Simulation summary

Ga₂Sc₃Y₂N₇ (I4mm) was studied in MACE-MPA-0 (machine-learned potential), where its volume equals 12.2 Å^3/atom.

Within MACE-MPA-0 (machine-learned potential), Pb2BiI (R-3m) is found to have a wavenumber of the lowest-lying optical phonon at the Brillouin zone centre (negative if imaginary) of 37.39 cm-1.

Within HSE06, chalcopyrite AlCuS₂ (biaxial ε∥ = +0.5%, (001) plane) is found to have a volume of 18.6 Å^3/atom. When unstrained AlCuS2 (I-42d) is measured, the volume is 18.38 Å³/atom (diffraction).

Within SCAN+rVV10, TiNBr (R-3m) is found to have a computed energy gap of 0.78 eV.

Within GW (G0W0 from r²SCAN), GeC (P3m1) is found to have a computed direct band gap of 4.192 eV.

Within LDA, Cu₄Ag₃Pt (Pmm2) is found to have a DOS within ~0.2 eV of EF of 0.249 states/eV per atom.

Within LDA, ScBiO4 (Cmmm) is found to have a polycrystalline transverse sound velocity of 3.292 km/s and a Debye temperature derived from elastic moduli of 472.3 K.

Mg₃Cd₂S₃Se₂ (Imm2) (biaxial ε∥ = -0.8%, (010) plane) was studied in HSE06, where its computed direct band gap equals 2.809 eV.

Within PBEsol, Al₄Sb₃Se (Cmmm) is found to have a computed energy gap of 0.00 eV.

Within HSE06, WCo₂Si₃ (P-4m2) is found to have a volume of 13.2 Å^3/atom.

Within HSE06, CuMo (Pm-3m) is found to have a DOS within ~0.2 eV of EF of 0.844 states/eV per atom and a Fermi velocity averaged over the Fermi surface of 5.584 10⁵ m/s.

Ag₈Ta (I4/mmm) (biaxial ε∥ = +1.6%, (001) plane) was studied in mTASK, where its DOS within ~0.2 eV of EF equals 0.555 states/eV per atom.